Within HSE06+D3, HP1-SiS2 (under an applied pressure of 2 GPa) is found to have a volume of 21.4 Å³ per atom. In experiments on SiS2 (I-42d) at ambient pressure, the volume is 21.34 Å³/atom (diffraction).
Within r²SCAN, CaSe3 (No. 41) is found to have a volume of 26.3 Å³ per atom.
HfTa4NbC6 (No. 156) was studied in rSCAN, where its volume equals 11.3 Å³ per atom.
Within GGA-PBEsol, La2W4PbSiGe2C2 (No. 107) is found to have a volume of 17.2 Å³ per atom.
Within SCAN, NaAlSnTe2Se2 (C2) is found to have a volume of 33.0 Å³ per atom.
Within r²SCAN+rVV10, Ga4PAsSb2 (No. 160) is found to have a volume of 24.8 Å³ per atom.
Zn2SeTe (P3m1) was studied in r²SCAN, where its volume equals 25.6 Å³ per atom.
Ba3Se (No. 166) was studied in HSE, where its volume equals 53.8 Å³ per atom.